Simulation summary

[r2SCAN+rVV10] AlGe2Si2As (space group Pmn21): free path beyond which half of the heat is carried at 300 K by the Boltzmann equation in r2SCAN = 647.9 nm, mean lattice thermal conductivity with one isotope of each element at 300 K by the Boltzmann equation in r2SCAN = 82.14 W/(m K), share of the heat-carrying phonons' scattering that is by four-phonon collisions at 300 K by the Boltzmann equation in r2SCAN = 13.4 %, rise in the lattice thermal conductivity in r2SCAN with dispersion forces at 300 K with one isotope of each element = 19.7 %
[r2SCAN+U] KNaFeGeO4 (space group I-4): calculated least direct gap = 2.43 eV
[HSE06 hybrid DFT] ZnSn2O3 (space group Cmc21): net magnetic moment = 0.00 μB per atom
[r2SCAN+U] Cs2AgNiO4 (space group Amm2): formation energy = -1.03 eV per atom
[r2SCAN+rVV10] ScMgAl2 (space group P42/mmc): shear modulus = 64 GPa, Young's modulus = 151 GPa
[r2SCAN meta-GGA] WP (space group P63/mmc), (10-11) slab: surface energy = 1.77 J/m²
[strained cells' stresses (r2SCAN)] HfSnTe3 (space group Fddd), temperature: 600, bands: hse06, carriers: holes, doping: 19: longitudinal modulus, as AMSET was given it = 50 GPa
[r2SCAN meta-GGA] YTh2N (space group P63/mmc): highest vibration at Γ, without the longitudinal shift = 306 cm⁻¹, lowest optical vibration = 23 cm⁻¹, frequency of Y in step with its own copies = 72 cm⁻¹
[r2SCAN meta-GGA] A15 Ti3Sb, (100) slab: work function = 3.39 eV
[HSE06, on the structure from r2SCAN+U] TiVO3 (space group R-3): electronic permittivity in HSE06 = 7.71
[MPB, on r2SCAN with the gap of HSE06] LiAsTe2 (space group R-3), gap: HSE06, wavelength: 1550, height: 310: least pitch of two waveguides at 1550 nm = 1117 nm
[TASK] ScHSe (space group P-6m2): calculated excess of the least direct gap over the band gap in TASK = 0.00 eV
[r2SCAN, for the best-conducting or the mean polarisation] Ca4NdO5 (space group C2/m): energy of the lowest plasmon for the best-conducting or the mean polarisation = 2.17 eV
[Meep, on r2SCAN] Heusler Ru2TiAl (space group Fm-3m): wire grid's extinction ratio at 365 nm = 47.2 dB, wire grid's transmittance at 365 nm = 59 %
[r2SCAN meta-GGA] GeO (space group R3), (11-20) slab: surface energy = 0.40 J/m²
[r2SCAN+U] RbFeO2 (space group P212121): net magnetic moment = 0.00 μB per atom
[r2SCAN+D4] Pt2Rh3O6 (space group P-3m1) (remark: the magnetic order is undecided): largest atomic moment = 0.20 μB, magnetisation = 0.00 T, size of the spin polarisation at Fermi level = 0.00 %, lead of parallel spins over the best other order = -3 meV per magnetic atom
[r2SCAN meta-GGA] NiAs-type PtSb (space group P63/mmc), (10-11) slab: surface energy = 0.78 J/m²
[r2SCAN meta-GGA] HBO2 (space group P21/c), (112) surface: surface energy = 0.33 J/m²
[r2SCAN meta-GGA] NiSiP (space group P213): density = 4.67 g/cm³, energy above competing phases = 269 meV/atom, cohesive energy = 4.37 eV/atom, states at Fermi level = 0.59 per eV per atom
[r2SCAN+rVV10] MgCd2P2 (space group P3m1): net magnetic moment = 0.00 μB per atom
[phonons at Γ and the response to a field (r2SCAN)] AgGaTe2 (space group Pna21), temperature: 900, bands: hse06, carriers: electrons, doping: 19: static permittivity, as AMSET was given it = 11.5, polar phonon's effective energy = 21 meV
[r2SCAN+U] SrThV2O6 (space group P21/m): volume = 12.1 Å³ per atom
[r2SCAN+rVV10] Al2CO (space group I-42d), (111) slab (remark: may be polar): surface energy = 2.53 J/m²
[r2SCAN+D4] Hf4N3F2 (space group P-3m1): net magnetic moment = 0.00 μB per atom
[HSE06 hybrid DFT] Si4BC4P (space group R3m): calculated band gap = 1.61 eV
[r2SCAN+rVV10, from the optical spectrum] NaHg (space group Pm-3m): plasma energy of the free electrons = 7.44 eV
[r2SCAN meta-GGA] triclinic WO3 (space group P-1): volume = 13.4 Å³ per atom [lab value: volume 13.19 Å³/atom (diffraction)]
[r2SCAN+rVV10] Pt3Te26 (space group C2/m), (001) slab: surface energy = 0.17 J/m²
[r2SCAN meta-GGA] CaRh2O4 (space group Pnma): net magnetic moment = 0.00 μB per atom
[HSE06 hybrid DFT] LiSc3Se4 (space group I4/mmm): calculated band gap = 0.00 eV
[r2SCAN meta-GGA] LaFe6Pd2TlSb24 (space group R-3): net magnetic moment = 0.00 μB per atom